## rock-salt PbSe (Fm-3m), at 4 GPa
DFT-PBEsol results
bulk modulus: 71 GPa
expt.: PbSe (cubic, Fm-3m) at ambient pressure: bulk modulus = 54 GPa (from elastic constants)

## cadmium germanium nitride (R-3m)
PET-OMAD-S (machine-learned potential) results
bulk modulus: 183 GPa

## HgTe (F-43m)
DFT-PBEsol results
bulk modulus: 42 GPa
expt.: bulk modulus = 43 GPa (zincblende)

## InAl2Sb2As (I-4m2)
DFT-PBEsol results
bulk modulus: 55 GPa

## MoTi2N3 (I4/mmm)
DFT-PBEsol results
bulk modulus: 322 GPa

## TiWCo6 (P-6m2)
PET-OMat-S (machine-learned potential) results
bulk modulus: 219 GPa

## rock-salt ScP (Fm-3m)
DFT-PBEsol results
bulk modulus: 105 GPa

## K3LiI4 (Pm-3m)
PBE+D3(BJ) results
bulk modulus: 14 GPa

## AlB2-type tantalum diboride
DFT-PBEsol results
bulk modulus: 320 GPa
expt.: bulk modulus = 336.3 GPa (AlB2-type hexagonal, powder, equation of state from high-pressure X-ray diffraction)

## SrSn2Si2 (P-3m1)
DFT-PBEsol results
bulk modulus: 45 GPa

## CaF2-type PtGa2
PET-OMAD-S (machine-learned potential) results
bulk modulus: 124 GPa

## KF (Fm-3m)
DFT-PBEsol results
bulk modulus: 34 GPa
expt.: bulk modulus = 30.22 GPa (NaCl structure, ultrasonic)